First-principles data

At the r2SCAN+rVV10 level, tetragonal PaNa<sub>2</sub>Cl<sub>6</sub> [P4<sub>2</sub>/mnm] shows a Pa magnetic moment of 0.93 μ_B.

At the r²SCAN level, tetragonal Al<sub>8</sub>Fe<sub>4</sub>Nd [I4/mmm] (remark: metallic, and in good metals electrons carry most of the heat) shows a Pugh's ductility index (B/G) of 1.30, a v<sub>l</sub> of 6.66 km/s, a shear-wave speed c<sub>s</sub> of 4.10 km/s, an average speed of sound of 4.53 km/s, a θ<sub>D</sub> of 547 K and a minimum phonon thermal conductivity of 1.4 W m⁻¹ K⁻¹.

According to r²SCAN, RhPt3 [I4/mmm] has a V<sub>zz</sub> at the Rh nucleus of 0.21 ×10²¹ V/m² and a (V<sub>xx</sub> − V<sub>yy</sub>)/V<sub>zz</sub> at the Rh site of 0.00.

At the r²SCAN level, rhombohedral IrRh<sub>2</sub>MgO<sub>6</sub> [R3] shows a shortest Mg–O bond length of 2.00 Å, a shortest Ir–O bond length of 2.01 Å and a shortest Rh–O bond length of 2.04 Å.

At the r²SCAN level, monoclinic Fe<sub>2</sub>Se<sub>3</sub> [C2/m] shows a formation energy from the elements of -0.29 eV per atom.

At the r²SCAN level, orthorhombic Zr<sub>2</sub>HfP [Cmcm] shows a shortest Zr–P bond length of 2.69 Å and a shortest Hf–P bond length of 2.76 Å.

At the r²SCAN level, orthorhombic ReSm<sub>3</sub>O<sub>7</sub> [Amm2] shows a formation energy from the elements of -3.14 eV per atom.

According to r2SCAN+rVV10, monoclinic BiLi<sub>2</sub>SbTe<sub>4</sub> [P2/m] has an E(VB) − E(VB−1) of 0.27 eV.

According to r2SCAN+rVV10, tetragonal CaSb<sub>2</sub>P [P4mm] has a Ca 3d projected DOS at the Fermi level (states/eV per Ca atom) of 0.073, a Sb 5s projected DOS at the Fermi level (states/eV per Sb atom) of 0.047, a Sb 5p projected DOS at the Fermi level (states/eV per Sb atom) of 0.32 and a P 3p projected DOS at the Fermi level (states/eV per P atom) of 0.49.

According to r²SCAN, tetragonal Ni<sub>3</sub>MgSc<sub>2</sub> [P4/mmm] has an average atomic basin volume of scandium from Bader analysis of 10.6 Å^3, an average atomic basin volume of magnesium from Bader analysis of 5.7 Å^3 and an average atomic basin volume of nickel from Bader analysis of 21.1 Å^3.

At the r2SCAN+U level, monoclinic CuK<sub>2</sub>Si<sub>4</sub>O<sub>10</sub> [P2<sub>1</sub>/m] shows an average volume per atom of 14.1 Å³/atom. As measured, CuK2Si4O10 (P21/m) has a volume of 14.14 Å³/atom (diffraction).

At the r2SCAN+rVV10 level, monoclinic SnHgTl<sub>2</sub>Cl<sub>4</sub> [C2/m] shows an energy above the ground-state hull of 57 meV atom⁻¹, a cohesive energy per atom of 2.79 eV per atom, a ρ<sub>calc</sub> of 6.22 g/cm^3 and a formation energy per atom including spin-orbit coupling of -0.966 eV per atom.

At the r2SCAN+rVV10 level, monoclinic ordered Rb<sub>0.5</sub>Na<sub>1.5</sub>AgAs [Pm] shows an electron effective mass m<sub>n</sub>* (density of states) of 0.27 mₑ, an effective density of states in the conduction band at 300 K of 3.4e+18 per cm³, an energy difference between the first and second conduction bands of 0.71 eV, a hole mass of 0.57 mₑ, a m<sub>h</sub>* (DOS) of 0.91 mₑ and a 300 K effective density of valence-band states N<sub>V</sub> of 2.2e+19 per cm³.

According to r²SCAN, hexagonal Mg<sub>6</sub>YBa [P-6m2] has a D(E<sub>F</sub>) of 0.85 per eV per atom.

At the r²SCAN level, tetragonal InNi<sub>2</sub>FeN [P4/mmm] shows a bulk elastic modulus of 186 GPa.

According to HSE, monoclinic PdF<sub>5</sub> [C2/c] has a highest Pd on-site moment magnitude within atom-centered spheres of 0.37 μ_B and a highest F on-site moment magnitude within atom-centered spheres of 0.15 μ_B.